According to SevenNet-l3i5 (machine-learned potential), Sc₂PdSb₃ (space group P4̄m2, no. 115) (under biaxial strain of +0.75% in the (001) plane) (remark: doubtful: it relaxed to a cell whose proportions differ from the given one's by over 8%) has a cell volume per atom of 23 Å³ per atom. At the r2SCAN level, TaTiCo2 (space group Pmmm) (Pmmm order) shows an optical reflectance for 589 nm light of 48.11 %, a 589 nm refractive index of 4.164, an imaginary refractive index (589 nm) of 2.330, a 193 nm refractive index of 1.248 and an imaginary refractive index (193 nm) of 2.556. According to MS-B86bl, Cu3Au-type Ni₃Sn (+1.2% strain applied along the [001] axis) has an average electron speed at the Fermi level of 1.474 10⁵ m/s, a strain-induced change in total energy of 0.827 meV atom⁻¹ and an applied uniaxial stress (σ > 0 for tension) of 1.970 GPa. At the r2SCAN+rVV10 level, TaMo3Ir2Co2 (space group Fmm2) (remark: doubtful: it includes the strain energy of another functional's geometry) shows a formation energy per atom of -0.1 eV/atom. According to r2SCAN+rVV10, Ge₇SiC₈ (space group R3m, no. 160) (1.5 GPa) has an electronic DOS in a window of about ±0.4 eV centered on the Fermi energy of 0.141 states/eV per atom. At the HSE06 level, Cu₄Ge₂TeSSe₄ (space group Cm, no. 8) (under biaxial strain of -2% in the (010) plane) shows an a-axis length of 6.743 Å, a unit cell dimension b of 12.03 Å, a lattice parameter c of 12.80 Å, a calculated density of 5.598 g/cm^3, a nearest-neighbor distance averaged over all atoms of 2.358 Å and a min. Te–1NN distance of 2.527 Å. According to evGW0@r2SCAN, SrSnHf₂O₆ (space group R3, no. 146) has a calculated band gap of 4.7 eV. According to TPSS, Sr₂Pt₄SnGeSi₂ (space group P4̄m2, no. 115) (4 GPa) has an electronic DOS in a window of about ±0.2 eV centered on the Fermi energy of 0.418 states/eV per atom. At the MACE-MPA-0+D3(BJ) (machine-learned potential) level, TiMnIrGe (space group F-43m) shows a softest optical mode frequency at q = 0 (negative if unstable) of 176.8 cm^-1. At the TASK level, SnGeSi₆ (space group I4̄, no. 82) (under biaxial strain of +2.4% in the (100) plane) shows a harmonic mean of the directional hole effective masses of 0.168 m_e. At the PBEsol level, Li₂SiTe₃ (space group Imm2, no. 44) (remark: without LO-TO splitting) shows an ω_max(Γ) of 394 cm^-1. At the PBE level, LaVRhSn₄ (space group Pnma, no. 62) shows a maximum local spin moment of 2.090 μ_B. At the r2SCAN level, TaNbCN (space group C2/m, no. 12) shows a cell volume per atom of 11 Å³ per atom. According to GLLB-SC, C₁₀H₆Tl₂F₄N₄ (space group C2/m, no. 12) (remark: doubtful) has a harmonic mean of the directional hole effective masses of 2.890 m_e. At the PBEsol level, Sr₂FeZnO₆ (space group Fm3̄m, no. 225) (3 GPa) shows a magnetic moment per atom of 0.4 μB/atom. At the PBEsol level, PuSb (space group Fm-3m) (+1.5% biaxial strain in the (001) plane) shows a magnetic moment per atom of 2.5 μB/atom. Experimentally, unstrained PuSb (Fm-3m) has a saturation moment per atom of 0.34 μB (single crystal, 5 K, SQUID magnetization). At the HSE06 level, FeS₆F₂ (space group P1̄, no. 2) (spins antiparallel between neighbouring (001) planes) shows a calculated band gap of 2.6 eV. At the HSE06 level, Nd₂AlNO₃ (space group I4mm, no. 107) shows a maximum local spin moment of 2.836 μ_B. According to r2SCAN, SrAu₂GeS₂Se₂ (space group P2₁2₁2, no. 18) (P21212 site ordering, fraction of unlike pairs = 54%) has a cell volume per atom of 26 Å³ per atom. According to r2SCAN, Ta₂NbIr₃In₃ (space group Amm2, no. 38) has a formation energy per atom of -0.3 eV/atom. According to PET-MAD-S 1.6 (machine-learned potential), Ti4Te5S (space group C2/m) has an incompressibility of 49 GPa. At the optB88-vdW level, Ti2SiMoC4 (space group C2/m) (remark: doubtful: it includes the strain energy of another functional's geometry) shows a formation energy per atom of -0.3 eV/atom. According to PBEsol, KAu₂P (space group I4̄2d, no. 122) (under biaxial strain of -0.75% in the (001) plane) has a cell volume per atom of 30 Å³ per atom. At the PBEsol level, Cd₂Hg₂S₃Se (space group Pm, no. 6) (under biaxial strain of -2.25% in the (010) plane) shows a cell volume per atom of 25 Å³ per atom.